DFT results

At the DFT (LDA) level, FeCo3Ni (#160) shows an electronic DOS in a window of about ±0.2 eV centered on the Fermi energy of 1.236 states/eV per atom, a spin polarization P close to the Fermi level of -64.64 % and a largest local magnetic moment (spin contribution) of 2.405 μB. According to PET-OMAD-S (machine-learned potential), Ca5Ge3H (#140) has a V/N of 23 Å³ per atom. According to DFT-PBEsol, K4AgAuBi2 (#12) (+1% biaxial strain in the (100) plane) has a directional harmonic mean hole mass ⟨1/mh*⟩⁻¹ of 1.131 m_0, a strain energy per atom of 0.467 meV atom⁻¹ and a ⟨σ∥⟩ (tension positive) of 0.236 GPa. According to DFT (LDA), TaSbO5 (#6) has a frequency of the lowest Γ-point optical mode (negative values denote imaginary frequencies) of 69.94 cm-1, an average electronic part of the relative permittivity of 4.582 and a directionally averaged long-wavelength refractive index of 2.141. According to DFT-PBEsol, NiPd3Ge4 (#6) has a min. Pd–1NN distance of 2.419 angstrom and a distance from palladium to the furthest atom in its first coordination sphere of 2.933 angstrom. According to PET-OMat-S (machine-learned potential), ordered Sn1.5Ge0.5C (#186) (remark: without LO-TO splitting) has a highest phonon wavenumber at q = 0 (without LO–TO splitting) of 532 cm-1. At the DFT (r2SCAN) level, KW2O4 (#227) (at 3 GPa) shows an electronic DOS in a window of about ±0.4 eV centered on the Fermi energy of 1.067 states/eV per atom. According to optB88-vdW, TiTaO4 (#65) (remark: doubtful: it includes the strain energy of another functional's geometry) has an enthalpy of formation of -3.2 eV/atom. At the DFT-PBE level, GaAl3AsSb3 (#8) shows an enthalpy of formation of -0.2 eV/atom. According to PBEsol0, YScAlN3 (Imm2) has a theoretical bandgap of 2.2 eV. According to GLLB-SC, a two-dimensional crystal of Bi2Se2Te has a theoretical bandgap of 2.2 eV. According to DFT-PBE, ordered Mg0.75Zn0.25O (#12) (+1.5% biaxial strain in the (001) plane, other dimensions held) (remark: without LO-TO splitting) has a highest phonon wavenumber at q = 0 (without LO–TO splitting) of 520 cm-1. At the DFT-PBE level, Sr2RuNbO6 (P4/mmm) (-4.5% biaxial strain in the (001) plane) shows a lattice parameter along the a axis of 3.851 angstrom, a unit-cell parameter c of 8.166 angstrom, a density ρ of 6.380 g/cc, a mean NN distance of 2.088 angstrom, a min. Ru–1NN distance of 1.925 angstrom and a distance from ruthenium to the furthest atom in its first coordination sphere of 2.080 angstrom. At the Stillinger-Weber (force field) level, ordered HgSe0.5Te0.5 (#156) (-2.4% uniaxial strain along [11-20]) shows a V/N of 31 Å³ per atom. At the MACE-MPA-0 (machine-learned potential) level, beta-gallium oxide (+2% biaxial strain in the (001) plane) shows a strain energy per atom of 8.339 meV atom⁻¹ and a ⟨σ∥⟩ (tension positive) of 5.985 GPa. According to DFT-PBEsol, Ga4Al3As7 (#160) (R3m order with 43% unlike pairs) has a total energy minus that of the R3m configuration in which 14% of pairs are unlike of 1.766 meV atom⁻¹. At the RPBE level, ordered Cd0.5Hg0.5Te (#115) shows a V/N of 38 Å³ per atom. According to GFN1-xTB (tight binding), SnSi7 (Pm) (+0.5% biaxial strain in the (001) plane) has a V/N of 23 Å³ per atom. At the DFT-PBEsol level, ZrSiC2 (P3m1) (P3m1 order with 38% unlike pairs) shows a density ρ of 4.518 g/cc, a mean NN distance of 1.972 angstrom, a lattice parameter along the a axis of 3.315 angstrom and a unit-cell parameter c of 22.14 angstrom. According to DFT (r2SCAN), CdInGaSe4 (#82) (-4.5% biaxial strain in the (110) plane, other dimensions held) has a directional harmonic mean hole mass ⟨1/mh*⟩⁻¹ of 0.286 m_0, a strain energy per atom of 34.77 meV atom⁻¹ and a ⟨σ∥⟩ (tension positive) of -4.867 GPa. According to PBE+D3(BJ), SbTe (#225) (started as rocksalt) has an electronic DOS in a window of about ±0.2 eV centered on the Fermi energy of 0.657 states/eV per atom and a relative energy E_rel (reference: P-3m1 structure) of 105.3 meV atom⁻¹. As measured, Ti (P63/mmc) at ambient pressure has a volume of 17.66 Å³/atom (diffraction). At the DFT-PBEsol level, alpha-titanium (at 4 GPa) shows a V/N of 16 Å³ per atom. When unstrained CuAlS2 (chalcopyrite, I-42d) is measured, the band gap is 3.5 eV (298 K). According to DFT-PBE, chalcopyrite copper aluminum disulfide (+1.5% uniaxial strain along [100]) has a theoretical direct band gap of 1.594 eV. According to GW (G₀W₀@PBE), α-LiAlO2 (R-3m) has a theoretical bandgap of 8.9 eV.